DFT results

Calculations on Zr₂TcRh [Fm3̄m] with r²SCAN yield a density of 9.05 g/cm³, an energy above competing phases of 27 meV/atom, a cohesive energy of 6.46 eV/atom and a states at Fermi level of 0.46 per eV per atom. Calculations on cubic antiperovskite Ca₃PN with r²SCAN yield a volume of 20.8 Å³ per atom. As measured, Ca3PN (Pm-3m) has a volume of 21.16 Å³/atom (diffraction).